Calculated properties

Ge3MoSe6 (space group P1) / r²SCAN+rVV10 / volume per atom: 25 Å^3/atom
CrBe3N4 (space group Pmn21) / r²SCAN / modulus of rigidity (G): 128 GPa / Young modulus: 317 GPa
CuTi3C2 MAX phase / r²SCAN / compression modulus: 164 GPa
In3AsS3 (space group Cm) / r²SCAN+rVV10 / volume per atom: 26 Å^3/atom
Cs8In6Si7O26 (space group P1) / r²SCANh / formation energy per atom: -2.4 eV per atom
BeLu2O4 (space group C2/m) / a learned potential, Reuss's bound at 300 K, on a structure that the potential relaxed and DFT didn't / Reuss-averaged bulk modulus BR at room temperature (ML potential): 197.5 GPa
PdMn6Ta (space group Amm2) / r²SCAN / calculated electronic band gap: 0.0 eV
MnCo3Se4 (space group P4/nmm) / r²SCAN+rVV10 / maximum local magnetic moment: 4.25 Bohr magnetons / net magnetization: 0.00 T / magnitude of the spin polarisation P at the Fermi energy: 0.00 % / energy by which FM order is favored over the best competing order: -65 meV per magnetic atom
Ni2Ba4O7 (space group C2/m) / r²SCAN / compression modulus: 96 GPa
BeB2CN4 (space group I-42m) / r²SCAN / compression modulus: 364 GPa
SrCuScF6 (space group P4mm) / r²SCAN / formation energy per atom: -3.5 eV per atom
PdTe6O13 (space group P-1), treated as non-magnetic / HSE06+D3 / formation energy per atom: -0.9 eV per atom
CrSi4O11 (space group Pmc21) / r²SCAN+U+rVV10 / volume per atom: 16 Å^3/atom
TiCaC (space group P-3) / r²SCAN / volume per atom: 19 Å^3/atom
TiCu2O5 (space group Cmcm) / r²SCAN+U / theoretical density: 4.87 g/cm³ / E_hull (compound itself excluded from the hull): 178 meV/atom
Cu2AgSbO4 (space group P-1) / r²SCAN+rVV10 / theoretical density: 6.33 g/cm³ / E_hull (compound itself excluded from the hull): 132 meV/atom / E_coh: 4.07 eV per atom / DOS(EF): 0.12 per eV per atom
BeCN2 (space group I-4m2) / r²SCAN / compression modulus: 126 GPa
MoTiSi2 (space group Pmc21), treated as non-magnetic / r²SCAN / volume per atom: 14 Å^3/atom
WSc2 (space group P-3) / r²SCAN / theoretical density: 7.10 g/cm³ / E_hull (compound itself excluded from the hull): 91 meV/atom / E_coh: 5.25 eV per atom / DOS(EF): 0.98 per eV per atom
AlNb2Ti (space group R-3m) / r²SCAN / net magnetization: 0.0 μ_B/atom
Nb2MgSi (space group I4/mcm) / r²SCAN / theoretical density: 5.85 g/cm³ / E_hull (compound itself excluded from the hull): 379 meV/atom / E_coh: 4.92 eV per atom / DOS(EF): 0.71 per eV per atom
CdSrCs2I6 (space group I4/m) / r²SCAN+rVV10 / compression modulus: 20 GPa
MgTe (magnesium telluride) (space group Cmc21) / HSE06 / calculated lowest direct bandgap: 2.52 eV / calculated fundamental gap including spin–orbit effects: 1.80 eV; vs experimental value: MgTe (F-43m): band gap 3.6 eV; MgTe (phase not stated): band gap 3.49 eV
RuBiAgO4 (space group P-1) / r²SCAN+rVV10 / volume per atom: 13 Å^3/atom